Simulation summary

Q: What does rev-vdW-DF2 give for tantalum niobium tungsten selenide (Ta₂NbWSe₈) (#25) (+3% (010) biaxial strain)?
A: The volume is 22.7 Å³ per atom.

Task: estimate the HSE06 result for indium gallium arsenide (In₆GaAs₇) (#146).
Answer: volume 27.6 Å³ per atom

Q: What does HSE06 give for cesium indium fluoride (Cs₂InF₅) (#123)?
A: The volume is 24.4 Å³ per atom.

Experiment gives PuSi2 (I41/amd) a volume of 17.99 Å³/atom (diffraction).
Task: estimate the PET-OMat-S (machine-learned potential) result for PuSi₂ (plutonium disilicide) (#65).
Answer: volume 18.4 Å³ per atom

Task: estimate the BEEF-vdW result for intermetallic Co₇Sn (#225).
Answer: volume 12.2 Å³ per atom

Q: What does HSE06 give for intermetallic Ta₄Pd (#87) (at a pressure of 7.5 GPa)?
A: The volume is 16.9 Å³ per atom.

Task: estimate the PBEsol result for cesium indium chromium iodide (Cs₂InCrI₆) (#225) (remark: not the ground state).
Answer: volume 40.6 Å³ per atom

Task: estimate the SevenNet-l3i5 (machine-learned potential) result for BaVMnP2 (I-4m2) (-1.5% biaxial strain in the (001) plane).
Answer: volume 19.0 Å³ per atom

Q: What does r²SCAN+D3(BJ) give for ordered Ti₀.₈Zr₀.₂S₂ (#164)?
A: The volume is 19.8 Å³ per atom.

Q: What does PBEsol give for BePb3S4 (I-42m)?
A: The volume is 28.0 Å³ per atom.

Q: What does PET-OMat-S (machine-learned potential) give for barium silver copper antimonide (Ba₂AgCu₄Sb₃) (#115)?
A: The volume is 23.3 Å³ per atom.

Measurements on unstrained Cs2O (R-3m) find a volume of 33.10 Å³/atom (diffraction).
Task: estimate the r²SCAN+D3(BJ) result for anti-CdCl2-type Cs2O (R-3m) (-1.5% biaxial strain in the (0001) plane).
Answer: volume 32.5 Å³ per atom